Simulation summary

Crystal; Symmetry; Case; Method; Remark; Result; experimental value
monoclinic In2Al5P2As5; #8; mercury incorporated on the indium sublattice (Hg_In) (next to 4 As), 1 out of 6; r2SCAN meta-GGA; -; "cell parameter a 17.78 Å; b lattice parameter 4.001 Å; lattice parameter c 9.990 Å; ⟨dNN⟩ (dopant site, 4-fold coordination) 2.623 Å; atomic volume change ΔΩ/Ω0 -0.221 %"; -
ZrTi4VN6; P1; -; r2SCAN meta-GGA; -; "cell parameter a 3.033 Å; b lattice parameter 6.057 Å; lattice parameter c 6.791 Å"; -
rock salt cadmium(II) selenide; -; gold incorporated on the cadmium sublattice (Au_Cd), 1 out of 16; r2SCAN meta-GGA; -; "cell parameter a 5.703 Å; atomic volume change ΔΩ/Ω0 0.402 %"; -
tetragonal CaFe2SiP; #107; -; r2SCAN meta-GGA; -; "cell parameter a 3.870 Å; lattice parameter c 9.723 Å"; -
tetragonal Hf3TaMn4; #123; -; r2SCAN meta-GGA; -; "cell parameter a 3.125 Å; lattice parameter c 12.62 Å"; -
monoclinic In6NPAs4; #6; -; r2SCAN meta-GGA; -; "cell parameter a 5.817 Å; b lattice parameter 4.158 Å; lattice parameter c 12.63 Å"; -
tetragonal Hf4RhAu; #123; titanium incorporated on the hafnium sublattice (Ti_Hf) (13-fold site), 1 out of 16; r2SCAN meta-GGA; -; "cell parameter a 3.228 Å; lattice parameter c 11.10 Å; ⟨dNN⟩ (dopant site, 13-fold coordination) 3.027 Å; atomic volume change ΔΩ/Ω0 -1.024 %"; -
indium orthovanadate-V; -; beryllium incorporated on the indium sublattice (Be_In), 1 out of 4; DFT (PBEsol); -; "cell parameter a 4.650 Å; b lattice parameter 5.725 Å; lattice parameter c 4.887 Å; ⟨dNN⟩ (dopant site, 6-fold coordination) 2.014 Å; atomic volume change ΔΩ/Ω0 -1.222 %"; -
Sr2ZnO3; Immm; -; HSE06 hybrid DFT; -; "cell parameter a 3.480 Å; b lattice parameter 3.976 Å; lattice parameter c 12.96 Å"; -
hexagonal Ti4SnBiN2; #187; arsenic incorporated on the bismuth sublattice (As_Bi), 1 out of 4; r2SCAN meta-GGA; -; "cell parameter a 3.215 Å; lattice parameter c 13.07 Å; ⟨dNN⟩ (dopant site, 12-fold coordination) 3.036 Å; atomic volume change ΔΩ/Ω0 -2.413 %"; -
B20 manganese silicide; -; -; DFT (PBEsol); -; "cell parameter a 4.472 Å; mass density 6.168 g/cc; mean NN distance 2.260 Å; separation of the closest pair of atoms 2.260 Å"; a = 4.561 Å (B20, 298 K), density = 5.9 g/cm³ (cubic)
PdNi2Se2; C2/m; Pt substituting for Ni, 1 in 16; r2SCAN meta-GGA; -; "cell parameter a 11.97 Å; b lattice parameter 10.51 Å; lattice parameter c 5.687 Å; ⟨dNN⟩ (dopant site, 9-fold coordination) 2.673 Å; atomic volume change ΔΩ/Ω0 1.103 %"; -
hexagonal Mo2Ga2C; #194; -; r2SCAN meta-GGA; -; "cell parameter a 3.041 Å; lattice parameter c 18.01 Å"; a = 3.033, c = 18.081 Å
monoclinic LaGa; #15; -; r2SCAN meta-GGA; -; "cell parameter a 4.601 Å; b lattice parameter 11.47 Å; lattice parameter c 4.251 Å"; -
tetragonal TiGeO4; #119; -; r2SCAN meta-GGA; -; "cell parameter a 3.708 Å; lattice parameter c 9.628 Å; mass density 4.627 g/cc; mean NN distance 1.897 Å; separation of the closest pair of atoms 1.889 Å"; -
La6Bi2AsTe3; P-1; -; r2SCAN meta-GGA; -; "cell parameter a 4.583 Å; b lattice parameter 9.235 Å; lattice parameter c 10.29 Å"; -
Ag2Ga2SSe3; C2; Ge substituting for Ga, 1 in 8; r2SCAN meta-GGA; -; "cell parameter a 12.37 Å; b lattice parameter 6.023 Å; lattice parameter c 5.889 Å; ⟨dNN⟩ (dopant site, 4-fold coordination) 2.494 Å; atomic volume change ΔΩ/Ω0 1.138 %"; -
orthorhombic WAlO4; #65; zirconium incorporated on the tungsten sublattice (Zr_W), 1 out of 4; r2SCAN meta-GGA; -; "cell parameter a 6.378 Å; b lattice parameter 6.590 Å; lattice parameter c 2.927 Å; ⟨dNN⟩ (dopant site, 6-fold coordination) 2.079 Å; atomic volume change ΔΩ/Ω0 3.190 %"; -
triclinic Rh2Pd13; #2; copper incorporated on the rhodium sublattice (Cu_Rh), 1 out of 4; DFT (PBEsol); -; "cell parameter a 4.723 Å; b lattice parameter 6.102 Å; lattice parameter c 8.183 Å; ⟨dNN⟩ (dopant site, 12-fold coordination) 2.700 Å; atomic volume change ΔΩ/Ω0 -0.397 %"; -
Ba2CoReO6; Fm-3m; -; r2SCAN meta-GGA; not the ground state; cell parameter a 8.070 Å; a = 8.078 Å
trigonal Zr3TiVGe3; #162; arsenic incorporated on the germanium sublattice (As_Ge), 1 out of 12; r2SCAN meta-GGA; -; "cell parameter a 7.827 Å; lattice parameter c 5.319 Å; ⟨dNN⟩ (dopant site, 11-fold coordination) 2.835 Å; atomic volume change ΔΩ/Ω0 -0.116 %"; -
tetragonal Ti5Mo3; #123; -; r2SCAN meta-GGA; -; "cell parameter a 3.222 Å; lattice parameter c 12.54 Å; mass density 6.725 g/cc; mean NN distance 2.683 Å; separation of the closest pair of atoms 2.646 Å"; -
BaPd2Bi3; R-3m; -; r2SCAN meta-GGA; -; "cell parameter a 8.780 Å; lattice parameter c 16.54 Å"; -
tetragonal LiCu2SbSe4; #121; lead incorporated on the antimony sublattice (Pb_Sb), 1 out of 4; r2SCAN meta-GGA; -; "cell parameter a 5.751 Å; lattice parameter c 11.40 Å; ⟨dNN⟩ (dopant site, 4-fold coordination) 2.672 Å; atomic volume change ΔΩ/Ω0 0.259 %"; -